Within LDA, orthorhombic Pt1 Si1 V1 [Pnma] (remark: not the ground state; doubtful) is found to have a heat of formation of -0.6 eV atom⁻¹.
rhombohedral As3 B7 P2 Sb2 [R3m] was studied in CAM-B3LYP, where its calculated smallest direct gap equals 4.909 eV.
Within GFN1-xTB (tight binding), B5AlP4As2 [P3m1] is found to have a C44 of 67.11 GPa, a Hill-averaged Poisson ratio of 0.227, a Vickers hardness predicted by an empirical model of 12.93 GPa, a polycrystalline P-wave velocity of 8.280 km/s, a transverse acoustic velocity v_T in polycrystalline form of 4.921 km/s and a θ_D from elastic constants of 674.9 K.
Within PBEsol, trigonal Hg1 S2 Te2 Zn3 [P3m1] is found to have a bulk modulus K of 55 GPa.
When Ni1 Sn1 (P63/mmc) is measured, the volume is 18.18 Å³/atom (diffraction). hexagonal Ni1 Sn1 [P6/mmm] was studied in r2SCAN, where its mean atomic volume equals 17 A^3/atom.
Within vdW-DF-cx, monoclinic Cd1 Hg1 Mg2 Te6 Zn2 [P2] (-1.2% biaxial strain in the (001) plane) is found to have a calculated smallest direct gap of 0.592 eV.
tetragonal O3 Sr1 Ta1 [P4/mbm] was studied in PBEsol, where its mean atomic volume equals 13 A^3/atom.
monoclinic As2 Ga3 In1 P2 [Cm] was studied in r2SCAN, where its mean atomic volume equals 23 A^3/atom.
rhombohedral B1 Ga1 [R3m] was studied in HSE06, where its calculated band gap E_g equals 0.0 eV.
monoclinic Ca1 Ga3 Ge1 [Cm] was studied in vdW-DF-cx, where its electronic DOS in a window of about ±0.2 eV centered on the Fermi energy equals 0.284 states/eV per atom.
tetragonal Ga1 In1 Li2 Se4 [I-4] was studied in MACE-MPA-0 (machine-learned potential), where its mean atomic volume equals 26 A^3/atom.
Within r2SCAN, ReAg8 [I4/mmm] (on the lattice of RePt8) is found to have a net magnetization of 0.3 μ_B/atom.
rhombohedral S1 Se3 Sn8 Te4 [R-3m] (on the lattice of Pb8SSe3Te4) was studied in PBEsol, where its calculated band gap E_g equals 0.0 eV.
triclinic Rb1 Se3 Si1 Tl1 [P1] was studied in SG4 (remark: doubtful: it includes the strain energy of another functional's geometry), where its heat of formation equals -0.7 eV atom⁻¹.
orthorhombic Cu1 Nb1 Ni1 Ru1 [Pmmm] was studied in HSE06, where its mean atomic volume equals 13 A^3/atom.
tetragonal Au1 Ca3 Ir2 [P4/mmm] was studied in MACE-MPA-0 (machine-learned potential), where its lowest optical phonon frequency at Γ (imaginary shown as negative) equals 50.74 cm⁻¹.
WRu2Ir [P4/mmm] was studied in PBEsol+DMFT, where its largest paramagnetic-state d-shell local moment at long times equals 0.100 μB, its largest instantaneous d-electron local moment equals 1.540 μB and its quasiparticle mass renormalization equals 1.122.
Within PBEsol, monoclinic Ba2 Ca1 S4 Sr1 [P2/m] is found to have a calculated smallest direct gap of 2.008 eV.
Na2Pd3O4 [Immm] (+1% uniaxial strain along [001]) was studied in MACE-MPA-0 (machine-learned potential), where its strain energy per atom equals 0.519 meV atom⁻¹ and its uniaxial stress (+ tensile, − compressive) equals 1.304 GPa.
Within PBEsol, triclinic Al1 As4 Ga1 In4 Sb2 [P1] (remark: doubtful: it relaxed to a cell whose proportions differ from the given one's by over 8%) is found to have a heat of formation of -0.2 eV atom⁻¹.
Within HSE06, rhombohedral elemental ruthenium (Ru) [R-3m] (remark: without LO-TO splitting) is found to have a highest optical phonon frequency at Γ of 282 cm⁻¹.
hexagonal Cu1 Sn1 Zr1 [P63mc] (+0.5% biaxial strain in the (0001) plane) was studied in r2SCAN, where its mean atomic volume equals 19 A^3/atom.
hexagonal Ag1 N2 Si1 Ti4 [P-6m2] was studied in PBEsol, where its lowest optical phonon frequency at Γ (imaginary shown as negative) equals 86.43 cm⁻¹, its ab-plane electron-phonon resistivity at room temperature equals 21.36 uOhm cm, its phonon-limited resistivity along the c axis at room temperature equals 79.35 uOhm cm, its electron-phonon interaction constant lambda equals 0.312 and its electron MFP at room temperature equals 6.559 nm.
orthorhombic Au1 Cl3 Rb4 [Cmmm] was studied in PBEsol, where its Voigt–Reuss–Hill shear modulus equals 7.41 GPa, its VRH Young's modulus equals 19.07 GPa, its Hill-averaged Poisson ratio equals 0.286, its polycrystalline P-wave velocity equals 2.594 km/s and its transverse acoustic velocity v_T in polycrystalline form equals 1.419 km/s.